[optB86b-vdW] TiVS3Se [Cm]: density of states within about 0.2 eV of the Fermi level = 0.533 states/eV per atom, spin polarisation near the Fermi level = 56.57 %, largest spin moment on one atom = 0.898 μB
[optB88-vdW] In4GeSb2Te [I-42m]: energy of formation = -0.14 eV/atom
[hybrid DFT (HSE06)] TaScPb2O6 [P4/mmm]: volume = 13.4 Å³/atom
[N12] Si2SeS2 [Cc]: energy of formation = -0.27 eV/atom
[hybrid DFT (HSE06)] Al3W4 [I4/mmm]: computed band gap = 0.00 eV
[DFT (PBEsol)] Al3Ru2Ti [P4/mmm], on the lattice of TiCo2Al3: phonon-limited resistivity at 300 K = 15.2 μΩ cm
[SevenNet-l3i5 (machine-learned potential)] Si3Ge3N8 [R-3m]: volume = 9.3 Å³/atom
[DFT (PBEsol)] SnCuRhMg [F-43m]: energy of formation = -0.33 eV/atom
[optPBE-vdW] Rb2AsPS4 [P1] (remark: doubtful): hole mass (harmonic mean over directions) = 3.482 m_e
[PBEsol+DMFT] NbTiCN [P21/m]: largest lasting moment of a d shell in the paramagnet = 0.037 μB, largest instantaneous moment of a d shell = 1.635 μB, mass enhancement of the quasiparticles = 1.097
[OFR2] SnAgHf4N2 [P-6m2]: density of states within about 0.2 eV of the Fermi level = 0.377 states/eV per atom
[optPBE-vdW] Ag2SrSiS3Se [P1]: mean electron mass = 0.24 m_e
[rigid-ion Morse (force field)] CaAl2O4 [P21/m], +1.6% biaxial strain in the (001) plane: volume = 10.5 Å³/atom; vs measured: unstrained CaAl2O4 (P21/c): volume 12.76 Å³/atom (diffraction)
[SCAN+rVV10] Li3PO4 [I-42m]: energy of formation = -2.69 eV/atom; vs measured: Li3PO4 (phase not stated): formation enthalpy -2095.8 kJ/mol (298.15 K)
[DFT (r2SCAN)] BaN2 [C2/c]: volume = 18.5 Å³/atom; vs measured: volume 18.37 Å³/atom (295 K, diffraction)
[mBJ] In3AlN4 [Cm]: computed band gap = 0.76 eV